Within PET-OMAD-S (machine-learned potential), calcite-type InBO3 is found to have a bulk modulus of 161 GPa. When InBO3 (R-3c) is measured, the bulk modulus is 158 GPa (synchrotron powder XRD in a diamond anvil cell at room temperature). NiAs-type IrSb was studied in HSE06, where its theoretical band gap equals 0.0 eV. Within rVV10, Sn3TiTe8 in No. 10 is found to have a volume of 32 Å³/atom. Within r2SCAN+D3(BJ), NbLuO4 in No. 125 (remark: doubtful) is found to have a hole mass (harmonic mean over directions) of 6.206 m_e.